{"compound": "Al2 As1 P1", "space_group": "P-4m2", "method": "HSE", "calculated band-gap energy [eV]": 2.21}
{"compound": "Ca1 F4 Mg1", "space_group": "Cmmm", "system": "(0 1 0) facet, d_slab = 10.7 Å", "method": "GGA-PBE", "calculated band-gap energy [eV]": 5.63}
{"compound": "Al1 As1 Ga2 P2", "space_group": "P3m1", "system": "(11-20) facet, d_slab = 4.0 Å", "method": "PBEsol+D3", "calculated band-gap energy [eV]": 1.93}
{"compound": "FeF2", "space_group": "P42/mnm", "system": "(001) surface, 4.2 Å film", "method": "GGA-PBE", "remark": "not the ground state", "calculated band-gap energy [eV]": 0.00}
{"compound": "Co1 Ir1", "space_group": "P63/mmc", "system": "(10-10) facet, d_slab = 4.6 Å", "method": "GGA-PBE", "remark": "not the ground state", "calculated band-gap energy [eV]": 0.00}
{"compound": "Mg2SSe", "space_group": "R-3m", "system": "(11-20) surface, 9.4 Å film", "method": "HSE06@PBE", "calculated band-gap energy [eV]": 2.05}
{"compound": "Ba1 H4 Sr1", "space_group": "P4/mmm", "system": "(1 0 1) facet, d_slab = 10.6 Å", "method": "HSEsol", "calculated band-gap energy [eV]": 2.17}
{"compound": "B2 MgAg", "space_group": "Pm-3m", "system": "(110) surface, 9.3 Å film", "expt.": "bulk MgAg (Pm-3m): band gap 0 eV (metallic, no gap)", "method": "GGA-PBE", "calculated band-gap energy [eV]": 0.00}
{"compound": "Cd2 S1 Se1", "space_group": "P3m1", "method": "HSE06@PBE", "calculated band-gap energy [eV]": 1.48}
{"compound": "molybdenum disulfide", "system": "ultrathin sheet", "method": "GGA-PBEsol", "calculated band-gap energy [eV]": 1.79}
{"compound": "Ga2 Se1 Te1", "space_group": "P-3m1", "system": "ultrathin sheet, 3L", "expt.": "GaTe0.5Se0.5 (alloy, monoclinic, C2/m): band gap 1.8 eV (nanostructure, photoluminescence)", "method": "HSE", "calculated band-gap energy [eV]": 1.54}
{"compound": "bismuth telluride", "space_group": "R-3m", "expt.": "band gap 0.13 eV (298 K)", "method": "r²SCAN", "calculated band-gap energy [eV]": 0.46}
{"compound": "B20 NiSi", "space_group": "P213", "system": "(001) surface, 4.5 Å film", "expt.": "bulk NiSi (Pnma): band gap 0 eV (a metal, no gap)", "method": "WC", "calculated band-gap energy [eV]": 0.00}
{"compound": "LiAgF2", "space_group": "I-42d", "method": "LDA", "calculated band-gap energy [eV]": 1.11}
{"compound": "B1 lithium chloride", "system": "(1 1 0) facet, d_slab = 19.7 Å", "expt.": "bulk LiCl (rock salt, Fm-3m): band gap 9.4 eV (mostly low-temperature values)", "method": "GGA-PBEsol", "calculated band-gap energy [eV]": 5.20}
{"compound": "As2 Be1 Ge1", "space_group": "R3m", "system": "(11-20) facet, d_slab = 5.7 Å", "method": "RPBE", "calculated band-gap energy [eV]": 0.00}